Computed values

β-BeO, -2% axial strain in the [100] direction; r²SCANh; calculated band gap: 9.13 eV; vs experiment: unstrained BeO (wurtzite, P63mc): band gap = 10.6 eV
PtCo₃Ga₄ (space group R3); SevenNet-l3i5 (machine-learned potential); volume: 13.2 Å³/atom